Simulation summary

## BaSrTi2O6 (P4mm)
DFT-PBE results
V/N: 13 A^3/atom

## high quartz (SiO2), uniaxially strained by +0.5% along [0001]
non-SCC DFTB (tight binding) results
V/N: 13 A^3/atom
observed: unstrained SiO2 (P6222): volume = 13.23 Å³/atom (diffraction)

## CoFe (Cmmm), uniaxially strained by +4.5% along [100]
MEAM (force field) results
V/N: 11 A^3/atom
observed: unstrained CoFe (Pm-3m): volume = 11.66 Å³/atom (diffraction)

## Cs2NaYCl6 (Fm-3m), at 1.5 GPa
DFT (r2SCAN) results
V/N: 29 A^3/atom
observed: Cs2NaYCl6 (Fm-3m) at ambient pressure: volume = 30.97 Å³/atom (diffraction)

## MnZnS2 (Cm), +0.75% biaxial strain in the (010) plane
PET-OMat-S (machine-learned potential) results
V/N: 21 A^3/atom

## BaSrHfSnO6 (Pmmm)
DFT-PBEsol results
V/N: 14 A^3/atom

## PbZn4Se5 (I4/mmm)
MACE-MPA-0 (machine-learned potential) results
V/N: 22 A^3/atom

## cubic BAs (F-43m), -0.5% biaxial strain in the (001) plane
DFT-PBE results
V/N: 14 A^3/atom
observed: unstrained BAs (F-43m): volume = 13.63 Å³/atom (diffraction)

## PrBi2O4I (P4/mmm), uniaxially strained by -0.5% along [100]
SevenNet-l3i5 (machine-learned potential) results
V/N: 20 A^3/atom
observed: unstrained PrBi2O4I (P4/mmm): volume = 18.94 Å³/atom (diffraction)

## Cd2Hg2ZnTe5 (R3m), (0001)-plane biaxial strain: +0.75%
DFT-PBE results
V/N: 35 A^3/atom

## InGaAl6N8 (C2/m)
MACE-MPA-0 (machine-learned potential) results
V/N: 9 A^3/atom

## NbW3S8 (P-6m2), (0001)-plane biaxial strain: +1.2%
GFN1-xTB (tight binding) results
V/N: 17 A^3/atom

## AuGaTe2 (I4/mcm)
PET-MAD-S 1.6 (machine-learned potential) results
remark: doubtful: it relaxed to a cell whose proportions differ from the given one's by over 8%
V/N: 25 A^3/atom

## Sr2AlBiO6 (Fm-3m)
DFT-PBEsol results
V/N: 13 A^3/atom

## Ti2SiGe (Pmmm), (001)-plane biaxial strain: -0.5%
DFT (LDA) results
V/N: 15 A^3/atom

## TiRuCo2Si8 (P2/m), under 4 GPa
DFT (r2SCAN) results
V/N: 14 A^3/atom